DFT results

MgZn4S3Te2 in Imm2, +2% uniaxial deformation along [100]
functional: r2SCAN
static dielectric constant ε_0: 9

Mg2AgZnHg2 in C2/m
functional: PBEsol+D3
remark: doubtful: it includes the strain energy of another functional's geometry
ΔH_mix relative to Mg2AgZn3 (R-3m) and Mg2AgHg3 (R-3m): -12.04 meV atom⁻¹

TeS2 in R-3m
functional: LDA
remark: doubtful: it includes the strain energy of another functional's geometry
energy difference ΔE with respect to the C2 phase: -55.55 meV atom⁻¹

Zn2TiGeO6 in R3
functional: HSE06
formation energy from the elements: -2.0 eV/atom

Ga2AsSb in Cm
functional: PBEsol
remark: without LO-TO splitting
top zone-centre optical mode: 254 cm⁻¹

Ti2PtPdIn2 in P-6m2
functional: PBEsol
formation energy from the elements: -0.5 eV/atom

Mg4MnSe2Te3 in Imm2, lattice fixed to that of Cd4MnSe2Te3
functional: HISS
highest spin moment of any atom: 4.734 Bohr magnetons

CrTiSiC3 in P3m1
functional: RPA@PBEsol
remark: doubtful: it includes the strain energy of another functional's geometry
formation energy from the elements: 0.1 eV/atom

MgScYAl in F-43m
functional: r2SCAN
elastic stiffness c44: 69.93 GPa
ν_VRH: 0.225
longitudinal wave speed c_L in a polycrystal: 5.903 km s⁻¹
isotropic aggregate V_S: 3.517 km s⁻¹
θ_D from elastic constants: 408.5 K

Ta2IrAl3 in P63/mmc
functional: SevenNet-l3i5 (machine-learned potential)
formation energy from the elements: -0.6 eV/atom

In2Ga3Sb5 in Imm2
functional: HSE06
calculated energy band gap: 0.4 eV
expt.: Ga0.6In0.4Sb (alloy, F-43m): band gap 0.4 eV (polycrystal, 300 K, electrical and optical)

GaAlB2Sb4 in Pmm2, +3% biaxial strain in the (001) plane
functional: r2SCAN
cell parameter a: 4.121 angstrom
b-axis lattice constant: 8.242 angstrom
unit cell dimension c: 5.716 angstrom
density: 5.177 g/cm^3
average nearest-neighbour interatomic distance: 2.457 angstrom
minimum first-shell distance around Sb: 2.399 angstrom

ScTi3 in Cmcm
functional: r2SCAN+SOC
cell volume per atom: 19 A^3/atom

InGaAl2Sb4 in P-4m2
functional: PBEsol
isotropic aggregate V_S: 2.327 km s⁻¹
θ_D from elastic constants: 247.2 K

BaHfP2 in C2/m
functional: optPBE-vdW
calculated energy band gap: 0.0 eV

high-pressure clinoenstatite (MgSiO3) in C2/c, at 8 GPa
functional: PET-MAD-S 1.6 (machine-learned potential)
cell volume per atom: 10 A^3/atom
expt.: MgSiO3 (Pbca) at ambient pressure: volume 10.41 Å³/atom (diffraction)